DFT results

Calculations on a vanadium-on-Ti substitution (site 1 of 2) in ordered Hf0.25Ti0.75O2 in P2/m (substitution level 1/6) with PBEsol yield a lattice parameter a of 4.629 Å, a cell length b of 3.023 Å, a c of 9.255 Å, a ⟨d⟩ from the doped site to its 6 NNs of 1.944 Å and a relative variation of the volume per atom of -0.424 %.
With r2SCAN, we obtain for marcasite-type OsAs2 a lattice parameter a of 5.422 Å, a cell length b of 6.208 Å and a c of 3.040 Å. Measurements on OsAs2 (Pnnm) find a = 5.412, b = 6.19, c = 3.013 Å (on the paper's own axes).